Simulation summary

Measurements on V2Ca2O7 (P-1) find a band gap of 2.67 eV (powder, UV-visible absorption edge). When triclinic V2Ca2O7 (P-1) is calculated with HSE06, the computed minimum direct band gap is 4.59 eV. When trigonal Zn2MnP2 (P-3m1) is calculated with HSE06, the computed minimum direct band gap is 1.82 eV. When Ag2MgGeSe4 (P-42m) is calculated with HSE06, the computed minimum direct band gap is 0.93 eV. When orthorhombic Sr5Sb2As (Pnma) is calculated with HSE06, the computed minimum direct band gap is 0.86 eV. When Sc2Cr3O12 (R-3) is calculated with HSE06, the computed minimum direct band gap is 3.79 eV. Experiment gives SnNa4Se4 (tetragonal) a band gap of 2.17 eV (single crystal). We ran HSE06 on tetragonal SnNa4Se4 (P-421c) and found that its computed minimum direct band gap is 2.48 eV and its computed fundamental gap including spin–orbit effects is 2.43 eV. We ran HSE06 on tetragonal CaCdBeSO4F4 (I-4m2) and found that its computed minimum direct band gap is 6.58 eV. Experiment gives Ga2Te5 (I4/m) a smallest direct gap of 1.36 eV (film, optical absorption corrected for scattering). When tetragonal Ga2Te5 (I4/m) is calculated with HSE06, the computed minimum direct band gap is 1.56 eV and the computed fundamental gap including spin–orbit effects is 1.44 eV. When monoclinic SrC2 is calculated with HSE06, the computed minimum direct band gap is 3.83 eV. We ran HSE06 on Hf2TiO6 (P21/c) and found that its computed minimum direct band gap is 4.57 eV and its computed fundamental gap including spin–orbit effects is 4.49 eV. When cubic In2MgS4 (Fd-3m) is calculated with HSE06, the computed minimum direct band gap is 2.75 eV. We ran HSE06 on orthorhombic IrAsS (Pmn21) and found that its computed minimum direct band gap is 2.32 eV and its computed fundamental gap including spin–orbit effects is 1.62 eV. We ran HSE06 on In3GaSe4S2 (I41/amd) and found that its computed minimum direct band gap is 1.38 eV. We ran HSE06+D3 on monoclinic UPb2O5 (C2/c) and found that its computed minimum direct band gap is 3.19 eV and its crystallographic density D_x is 9.42 g/cm3. When tetragonal GdLiSi2N4 (I-4) is calculated with HSE06, the computed minimum direct band gap is 5.17 eV. When rhombohedral KSr4Al3B6O18 (R-3) is calculated with r2SCAN, the computed minimum direct band gap is 3.78 eV.